DFT results

CsCuH2 (space group Fd-3m) by r2SCAN meta-GGA -> formation enthalpy -0.1 eV atom⁻¹
BrCl5Pt3 (space group Cm) by r2SCAN+rVV10 -> net magnetic moment μ 0.0 μB/atom
SmMg3Rh2Hg2 (space group P4/mmm) by r2SCAN meta-GGA -> average volume per atom 19 Å^3/atom
AuMg3 (space group P-3c1) by r2SCAN meta-GGA -> average volume per atom 20 Å^3/atom; vs experiment: volume 19.73 Å³/atom (diffraction)